Simulation summary

tantalum oxide (Ta2O5) [I4/mmm, tetragonal], under an applied pressure of 10 GPa by PBEsol => mean atomic volume 17.5 Å³/atom; vs expt.: Ta2O5 (Pmmm) at ambient pressure: volume = 12.73 Å³/atom (diffraction)
lead mercury telluride (PbHgTe2) [R3m, rhombohedral] by MACE-MPA-0+D3(BJ) (machine-learned potential) => mean atomic volume 36.2 Å³/atom